First-principles data

compound	space group	functional	V/N [Å³/atom]	experiment
As4BePb2Zn	I-4	DFT (r2SCAN)	25	-
Ga2O4V	Imma	r2SCAN+U+rVV10	10	-
CrCu6O8	C2/m	r2SCAN+U	10	-
GeInMn2	I4mm	DFT (r2SCAN)	18	-
alpha-As2BaZn2	-	r2SCAN+rVV10	23	volume = 23.19 Å³/atom (diffraction)
PbFCl-type BaBrF	-	DFT (r2SCAN)	26	volume = 25.20 Å³/atom (diffraction)
CoMnO3	R-3	DFT (r2SCAN)	9	-
O9Sc2V4	P-3c1	hybrid DFT (HSE06)	11	-
AlFeSc	Amm2	DFT (r2SCAN)	16	-
FeLa3O6	Cmc2_1	r2SCAN+U	16	-
CSeY2	R-3m	DFT (r2SCAN)	20	-
Mg3N2	Pn-3m	DFT (r2SCAN)	13	-
AlF6In3	Immm	DFT (r2SCAN)	18	-
AgInTe2	I-42d	r2SCAN+rVV10	34	volume = 33.02 Å³/atom (diffraction)
Cu2O5V	Pnnm	hybrid DFT (HSE06)	13	-
CHf2S MAX phase	-	DFT (r2SCAN)	15	-
AlHfPt	P-62m	DFT (r2SCAN)	17	-
O13V7	P-1	r2SCAN+U	10	volume = 9.93 Å³/atom (diffraction)
Mg2ScSn	P4/mmm	DFT (r2SCAN)	22	-
Al2Ga2Mn3	I4/mmm	DFT (r2SCAN)	14	-
Al3Ca3N5	P-1	DFT (r2SCAN)	13	-
BaHg2Na5	Immm	DFT (r2SCAN)	34	-
beta-As2Te3	-	vdW-DF-cx	27	As2Te3 (C2/m): volume = 28.45 Å³/atom (diffraction)
K2AsS3	C2/m	DFT (r2SCAN)	31	-
In5Te	Cm	r2SCAN+rVV10	28	-
InTi	P4/mmm	DFT (r2SCAN)	19	-
S3Tl2	Cmc2_1	r2SCAN+rVV10	26	-
C2Hf2Zr	R-3m	DFT (r2SCAN)	15	-
CsLiSO3·2H2O	Cm	r2SCAN+rVV10	12	volume = 12.84 Å³/atom (diffraction)
Ca3Cs2I8	C2/m	r2SCAN+rVV10	49	-
farringtonite Mg3O8P2	-	DFT (r2SCAN)	12	volume = 12.24 Å³/atom (296 K, diffraction)
CoGeLaN	P4/nmm	DFT (r2SCAN)	16	-